First-principles data

Calculations on Hf3GeO8 in I-42m, tetragonal with r2SCAN+rVV10 yield an E_f of -3.37 eV per atom. Calculations on TlSr8Cu15O16 in C2, monoclinic (spin-paired calculation) with DFT-HSE06 yield a density of 5.69 g/cc. With G0W0 from r2SCAN, we obtain for orthorhombic lanthanum scandium oxide a theoretical Eg (G0W0) of 7.00 eV. Experiment gives it a band gap of 6.0 eV (onset of optical conductivity). With DFT-r2SCAN, we obtain for TaRh2 in Pnma, orthorhombic a magnetic moment of 0.00 μ_B/atom. With DFT-r2SCAN, we obtain for the (111) surface of NdCrO3 in Pnma (remark: may be polar) an E_surf of 1.91 J/m^2. With HSE06+D3, we obtain for CuMg2GaSe4 in I-42m, tetragonal a volume per atom of 23.2 Å³/atom. Calculations on Ca2In2S5 in P-3m1, trigonal with r2SCAN+rVV10 yield a G of 17 GPa and an elastic modulus of 46 GPa. With DFT-r2SCAN, we obtain for PrFeCo4 in P-6m2, hexagonal (remark: 4f moments left out) a magnetic moment of 1.51 μ_B/atom.